First-principles data

Task: estimate the PET-MAD-S 1.6 (machine-learned potential) result for TaVN2 [No. 156] (remark: without LO-TO splitting).
Answer: highest phonon wavenumber at q = 0 (without LO–TO splitting) 633 1/cm

Task: estimate the DFT (PBE) result for Ba2ZrTiO6 [No. 225] (at 5 GPa) (remark: without LO-TO splitting).
Answer: highest phonon wavenumber at q = 0 (without LO–TO splitting) 789 1/cm

Task: estimate the SevenNet-0 (machine-learned potential) result for ThOs2Si2 [No. 139] (+3% uniaxial strain along [001]) (remark: without LO-TO splitting).
Answer: highest phonon wavenumber at q = 0 (without LO–TO splitting) 326 1/cm

Q: What does DFT (PBEsol) give for anti-Ruddlesden–Popper Ca4Bi2O (+3% uniaxial strain along [001], other dimensions held) (remark: without LO-TO splitting)?
A: The highest phonon wavenumber at q = 0 (without LO–TO splitting) is 311 1/cm.

Task: estimate the DFT (PBEsol) result for InAs [P63/mmc] (remark: without LO-TO splitting).
Answer: highest phonon wavenumber at q = 0 (without LO–TO splitting) 138 1/cm
Experiment gives InAs (F-43m) a highest zone-centre phonon of 215 cm⁻¹ (polycrystal, far-infrared reflectivity).

Q: What does DFT (PBE) give for PbTiO3 [Pm-3m] (at 20 GPa) (remark: without LO-TO splitting)?
A: The highest phonon wavenumber at q = 0 (without LO–TO splitting) is 566 1/cm.
Experiment gives PbTiO3 (tetragonal perovskite, P4mm) at ambient pressure a highest zone-centre phonon of 626.8 cm⁻¹ (ceramic, 300 K, unpolarised Raman).

Q: What does EAM (force field) give for TiTaMo2 [No. 44] (remark: without LO-TO splitting)?
A: The highest phonon wavenumber at q = 0 (without LO–TO splitting) is 280 1/cm.

Task: estimate the rev-vdW-DF2 result for 2H-tungsten diselenide (-2% biaxial strain in the (0001) plane) (remark: without LO-TO splitting).
Answer: highest phonon wavenumber at q = 0 (without LO–TO splitting) 306 1/cm
As measured, unstrained WSe2 (P63/mmc) has a highest zone-centre phonon of 310 cm⁻¹ (resonant Raman scattering).

Task: estimate the DFT (PBEsol) result for AgTaO3 (silver tantalate) [No. 221] (remark: without LO-TO splitting).
Answer: highest phonon wavenumber at q = 0 (without LO–TO splitting) 563 1/cm

Task: estimate the MACE-MPA-0 (machine-learned potential) result for ZrHfGe2Si2 [No. 5] (remark: without LO-TO splitting).
Answer: highest phonon wavenumber at q = 0 (without LO–TO splitting) 276 1/cm

Task: estimate the SevenNet-0 (machine-learned potential) result for Sn2PbSi [No. 160] (remark: doubtful: it relaxed to a cell whose proportions differ from the given one's by over 8%; without LO-TO splitting).
Answer: highest phonon wavenumber at q = 0 (without LO–TO splitting) 324 1/cm

Q: What does MACE-MPA-0 (machine-learned potential) give for HgSb3 [Pm-3m] (remark: without LO-TO splitting)?
A: The highest phonon wavenumber at q = 0 (without LO–TO splitting) is 52 1/cm.